{"formula": "ordered Si0.5Ge0.25Sn0.25", "sg": "Pmm2, #25", "xc": "PBEsol", "volume [Å³ per atom]": 23.9}
{"formula": "Ag8 Ta1 Zr1", "sg": "C2/m, #12", "xc": "PBEsol", "volume [Å³ per atom]": 17.1}
{"formula": "Sn1 Te4 Y4", "sg": "C2/m, #12", "case": "ε_biax = +1.5% in the (100) plane", "xc": "MACE-MPA-0 (machine-learned potential)", "volume [Å³ per atom]": 33.9}
{"formula": "Ga5 In2 P1 Sb6", "sg": "R3m, #160", "case": "uniaxial strain ε = +1.2% along [0001]", "xc": "r²SCAN", "volume [Å³ per atom]": 29.6}
{"formula": "Bi1 I6 K1 Mg1", "sg": "P312, #149", "xc": "optB88-vdW", "volume [Å³ per atom]": 41.5}
{"formula": "Cs2PbTe2", "sg": "Ibam", "case": "-2.4% biaxial strain in the (001) plane", "xc": "HSE06", "volume [Å³ per atom]": 50.4}
{"formula": "Ge1 Mg2 Si1 Sr2", "sg": "P4mm, #99", "xc": "r²SCAN", "volume [Å³ per atom]": 26.0}
{"formula": "Ge1 In1 Sb1", "sg": "R3m, #160", "xc": "r²SCAN", "volume [Å³ per atom]": 28.2}
{"formula": "Cu1 Sb3 Zr2", "sg": "P-4m2, #115", "xc": "HSE06", "volume [Å³ per atom]": 22.0, "experiment": "volume = 22.51 Å³/atom (diffraction)"}
{"formula": "ordered Cd0.6Hg0.4S", "sg": "Imm2, #44", "xc": "BEEF-vdW", "volume [Å³ per atom]": 27.1}
{"formula": "N8 Pb3 Si3", "sg": "P-6, #174", "xc": "HSE06", "volume [Å³ per atom]": 13.7}
{"formula": "Cu1 Ga1 Ir1 Zn1", "sg": "I-4m2, #119", "xc": "r²SCAN", "volume [Å³ per atom]": 13.3}
{"formula": "PtAg3", "sg": "Pm-3m", "xc": "PET-OMat-S (machine-learned potential)", "volume [Å³ per atom]": 17.0}
{"formula": "orthorhombic LaTaO4", "xc": "r²SCAN", "volume [Å³ per atom]": 13.7, "experiment": "volume = 13.61 Å³/atom (diffraction)"}
{"formula": "Au6 La2 Zn1", "sg": "P-3m1, #164", "xc": "r²SCAN", "volume [Å³ per atom]": 21.7}
{"formula": "Ba7 Ga3 O2", "sg": "Cmmm, #65", "xc": "PBEsol", "volume [Å³ per atom]": 30.1}
{"formula": "Ag3 Mn1 Zn4", "sg": "P4/mmm, #123", "xc": "PBEsol", "volume [Å³ per atom]": 14.6}
{"formula": "Re4 Si1 V3", "sg": "Pmmm, #47", "xc": "MACE-MPA-0 (machine-learned potential)", "volume [Å³ per atom]": 13.8}
{"formula": "As2 Cu2 O2 S1 Se1", "sg": "P4mm, #99", "xc": "LDA", "volume [Å³ per atom]": 13.7}
{"formula": "Ag8 In5 Ni1", "sg": "Amm2, #38", "case": "P = 5 GPa", "xc": "PBEsol", "volume [Å³ per atom]": 17.2}
{"formula": "Ca2 In1 La1 Si1", "sg": "I4mm, #107", "case": "ε_biax = -0.5% in the (001) plane", "xc": "PET-MAD-S 1.6 (machine-learned potential)", "volume [Å³ per atom]": 28.6}
{"formula": "C5H8N4O4", "sg": "Cc, #9", "xc": "r²SCAN+D3(BJ)", "volume [Å³ per atom]": 9.0, "experiment": "volume = 9.37 Å³/atom (100 K, diffraction)"}
{"formula": "Ca2OPo", "sg": "P4/nmm", "xc": "PBEsol", "volume [Å³ per atom]": 23.3}
{"formula": "Al2 Ga6 Sc1", "sg": "P6/mmm, #191", "xc": "r²SCAN", "volume [Å³ per atom]": 17.2}
{"formula": "MgHg3Se3Te", "sg": "P3m1", "case": "-1.5% biaxial strain in the (11-20) plane", "xc": "MS0", "volume [Å³ per atom]": 29.4}
{"formula": "Ag5 Au1 Cu2", "sg": "Pmm2, #25", "xc": "EAM (force field)", "volume [Å³ per atom]": 15.9}
{"formula": "As4 Ga8 P1 Sb3", "sg": "R3m, #160", "xc": "r²SCAN", "volume [Å³ per atom]": 24.7}
{"formula": "AgCuSe", "sg": "P63/mmc", "xc": "r²SCAN", "volume [Å³ per atom]": 18.1, "experiment": "AgCuSe (Pmmn): volume = 17.57 Å³/atom (diffraction)"}
{"formula": "Ag1 Al3 Bi2 Se2", "sg": "P-4m2, #115", "xc": "PBEsol", "volume [Å³ per atom]": 27.9}
{"formula": "CsCaBiBr6", "sg": "P312", "xc": "HSE06", "volume [Å³ per atom]": 44.0}
{"formula": "Au2 Mg1 Mn1", "sg": "Fm-3m, #225", "xc": "WC", "volume [Å³ per atom]": 16.5}
{"formula": "Co1 Ir2 Zn1", "sg": "C2/m, #12", "case": "moments aligned in the same direction", "xc": "r²SCAN", "remark": "doubtful", "volume [Å³ per atom]": 13.4}